Formula; Symmetry; observed; Method; Remark; Calculated band gap [eV]
ReZrN2; Pnma, #62; -; DFT-PBEsol; -; 0.00
LiZn2ScS4; P-3m1; -; r²SCANh; -; 2.62
Ba7H12; P-6; -; DFT-r2SCAN; -; 0.26
Si2BAs; C222, #21; -; HSE06 with spin-orbit coupling; -; 0.17
Ni3O4; Imma, #74; -; r²SCAN+U; -; 0.00
TaSbS4; C2/m, #12; -; r²SCAN+rVV10; -; 0.64
Ca2W3Si4; P21/c; -; DFT-r2SCAN; -; 0.00
MgBe3O4; Cc; -; DFT-r2SCAN; -; 6.55
BaSnNbN3; P212121; -; DFT-r2SCAN; -; 1.57
TiScSbO6; P6_322, #182; -; r²SCAN+rVV10; -; 3.06
Al2Ge3N4; R-3m, #166; -; DFT-r2SCAN; -; 0.00
AlGaMnTe3Se; P1, #1; -; DFT-HSE06; -; 2.07
PtNi2Fe4; I4/mmm, #139; -; DFT-r2SCAN; -; 0.00
Al5GaBe2Si2N10; P2_1, #4; -; G0W0 with spin-orbit coupling; -; 6.65
CrMg5As4; Pmmn, #59; -; r²SCAN+rVV10; -; 0.00
Al2SrBa2N4; Pnn2, #34; -; DFT-r2SCAN; -; 1.96
HgSbSe; R-3m, #166; -; r²SCAN+rVV10; without spin-orbit coupling; 0.00
NbNaO3; P6_3/mmc, #194; NbNaO3 (Pbcm): band gap 3.48 eV; DFT-r2SCAN; -; 0.00
B3P3N8; C2, #5; -; DFT-HSE06; -; 4.26
PdCu4O5; Cccm, #66; -; DFT-HSE06; -; 2.83
Bi2GeSe5; P2_1/c, #14; -; r²SCAN+rVV10; -; 0.95
SrMo2O7; P4/mbm; -; DFT-r2SCAN; -; 1.99
PdScGe; P-62m, #189; band gap 0 eV (a metal, no gap); DFT-r2SCAN; -; 0.00
SrO2; P1, #1; -; r²SCANh; -; 4.64